DFT results

When YZrB4 in P6/mmm (superlattice, 1/1 stacking) is calculated with HSE12s, the elastic stiffness constant C33 is 414.6 GPa, the elastic stiffness constant C44 is 222.6 GPa, the Poisson's ratio (Voigt–Reuss–Hill average) is 0.118, the v_L (polycrystal) is 9.410 km/s, the v_t (polycrystal) is 6.193 km/s and the Debye temperature from elastic constants is 908.0 K.

We ran r2SCANh on AlB4N5 in I-4m2 and found that its calculated smallest direct gap is 5.038 eV.

When FeRu2Co3Ga6 in C2/m is calculated with r2SCAN+rVV10, the density of states within about 0.4 eV of the Fermi energy is 0.640 states/eV per atom and the ΔE_mix vs. P4/mmm FeCoGa2 and P4/mmm RuCoGa2 is 29.81 meV per atom.

We ran HSE06 hybrid DFT on Y3Rh2Ag in P4/mmm (remark: without LO-TO splitting) and found that its top zone-centre optical mode is 199 cm⁻¹.

We ran r2SCAN+D4 on In5Ga2P7 in R3m and found that its m_e* is 0.18 m0.

We ran MVS on SrGaB2O6 in R-3 (+1% biaxial strain parallel to (0001)) and found that its density of states within about 0.2 eV of the Fermi energy is 0.756 states/eV per atom.

When Pb4CdS3Se2 in I4mm (+2.25% biaxial strain parallel to (110)) is calculated with DFT (PBEsol), the wavenumber of the lowest-lying optical phonon at the Brillouin zone centre (negative if imaginary) is -49.15 cm⁻¹.

When cubic sodium antimonide in Fm-3m (uniaxial strain ∥ [001]: +0.5%) is calculated with HSE06 hybrid DFT, the volume per atom is 25.9 Å3/atom. Experiment gives unstrained Na3Sb (P63/mmc) a volume of 29.48 Å³/atom (diffraction).

We ran r2SCANh on Cu2ZnSnS4 in I-42m (+0.75% uniaxial strain along [100]) and found that its calculated smallest direct gap is 1.051 eV, its strain energy is 0.184 meV per atom and its σ (uniaxial, tension positive) is 0.401 GPa.

When magnesium orthogermanate in Fd-3m is calculated with HISS, the calculated smallest direct gap is 6.609 eV. As measured, Mg2GeO4 (spinel, Fd-3m) has an optical gap of 5.1 eV (film, spectroscopic ellipsometry).

We ran r2SCAN meta-GGA on ScAgZn2 in Fm-3m and found that its volume per atom is 16.4 Å3/atom.

When CaMgTe2 in R-3m is calculated with HSE06 hybrid DFT, the volume per atom is 29.1 Å3/atom.